| formula | space group | system | method | remark | result | experiment |
|---|---|---|---|---|---|---|
| Zn2HfSnO6 | R3 | at 4 GPa | HSE06@PBE | - | theoretical bandgap 4.71 eV | - |
| orthorhombic Cd₃Ge₂Pt₃ | Pmm2 | - | rSCAN | doubtful: it includes the strain energy of another functional's geometry | heat of formation -0.10 eV/atom | - |
| Mg4GeHfO8 | P3m1 | - | MACE-MPA-0 (machine-learned potential) | - | Hill shear modulus 33.50 GPa; Hill Young's modulus E_H 90.37 GPa; elastic tensor component C11 139.9 GPa; elastic tensor component C12 72.40 GPa; elastic tensor component C13 55.34 GPa; elastic tensor component C33 276.0 GPa | - |
| Bi2Se2Te | - | sheet, +1.6% biaxial strain in its plane | CHGNet 0.3.0 (machine-learned potential) | - | elastic strain energy 0.618 meV per atom; mean normal membrane stress (tension positive) 0.169 N/m | - |
| tetragonal BiO₂Y₂ | I4/mmm | - | r2SCAN | doubtful | DOS within ~0.2 eV of E_F 0.116 states/eV per atom | - |
| rhombohedral MoN₂Zr | R3̄m | +1.5% biaxial strain parallel to (101̄0) | PBE | - | DOS within ~0.2 eV of E_F 0.550 states/eV per atom; Fermi velocity averaged over the Fermi surface 4.704 10⁵ m/s; mean in-plane normal stress in the tension-positive convention 5.326 GPa | - |
| HgSnSTe | P4/mmm | - | PET-OMat-S (machine-learned potential) | - | lowest zone-centre optic mode frequency (negative when imaginary) -109.0 1/cm | - |
| SbVAs2F2 | P-6m2 | - | LDA | - | DOS within ~0.2 eV of E_F 0.372 states/eV per atom | - |
| Pb2TiSnO6 | P4mm | +2.4% biaxial strain in the (110) plane | PBEsol | - | lattice parameter along the a axis 4.008 Å; lattice parameter c 8.370 Å; D_calc 8.366 g cm⁻³; mean nearest-neighbour distance 2.080 Å; minimum first-shell coordination distance d_min of Pb 2.531 Å; longest center-to-vertex distance in the Pb coordination polyhedron 3.118 Å | - |
| monoclinic C₄TaTi₂V | C2/m | -1.5% biaxial strain parallel to (001) | PBEsol | - | DOS within ~0.2 eV of E_F 0.356 states/eV per atom; elastic strain energy 10.23 meV per atom; mean in-plane normal stress in the tension-positive convention -10.62 GPa | - |
| VO2 | I4/m | - | MACE-MPA-0 (machine-learned potential) | doubtful: it relaxed to a cell whose proportions differ from the given one's by over 8% | V/N 12.8 Å³/atom | VO2 (P21/c): volume = 9.84 Å³/atom (diffraction) |
| hexagonal GaGeN₂ | P6₃/mmc | - | rev-vdW-DF2 | doubtful: it includes the strain energy of another functional's geometry | heat of formation 0.34 eV/atom | - |
| InGa2Al2P5 | R3m | +3% biaxial strain in the (11-20) plane, other dimensions held | PBE | - | electron band mass 0.09 m_0 | - |
| tetragonal CoCu₂MnO₄ | I4̄m2 | +1% biaxial strain parallel to (001) | PBE | doubtful | DOS within ~0.2 eV of E_F 0.417 states/eV per atom; spin polarization P close to the Fermi level 37.79 % | - |
| rhombohedral Au₄BaBi₂ | R3̄m | - | RPBE+D3 | - | DOS within ~0.2 eV of E_F 0.326 states/eV per atom | - |
| rhombohedral NiRuSi₄ | R3̄m | under 2 GPa | PBEsol | - | DOS within ~0.2 eV of E_F 0.343 states/eV per atom | - |